First-principles data

Q: What does Tersoff (force field) give for orthorhombic O2Si (Pccn) (+0.8% (100) biaxial strain)?
A: The volume is 14.8 Å³ per atom.
As measured, unstrained O2Si (P3221) has a volume of 12.56 Å³/atom (diffraction).

Task: estimate the DFT-r2SCAN result for orthorhombic LaZn2 (Imma).
Answer: volume 22.1 Å³ per atom
In experiments on it, the volume is 23.00 Å³/atom (diffraction).

Task: estimate the DFT-PBE result for hexagonal CaIr6Si4Zr (P6/mmm).
Answer: volume 16.2 Å³ per atom

Q: What does r²SCAN+D4 give for wurtzite ZnS (P63mc) (started as wurtzite)?
A: The volume is 19.4 Å³ per atom.
In experiments on it, the volume is 19.81 Å³/atom (diffraction).

Q: What does DFT-r2SCAN give for AlB2-type B2V?
A: The volume is 7.8 Å³ per atom.
Experiment gives it a volume of 7.93 Å³/atom (295 K, diffraction).

Task: estimate the DFT-PBE result for rhombohedral Ga2LaO6Y (R32) (at a pressure of 15 GPa).
Answer: volume 10.9 Å³ per atom

Task: estimate the DFT-PBE result for monoclinic ordered Ge0.25Si0.75O2 (P2/m) (+2% (001) biaxial strain).
Answer: volume 8.6 Å³ per atom

Q: What does DFT-PBE give for monoclinic ordered Mg0.25Cd0.25Zn0.5Te (Cm) (+2.25% (001) biaxial strain)?
A: The volume is 33.1 Å³ per atom.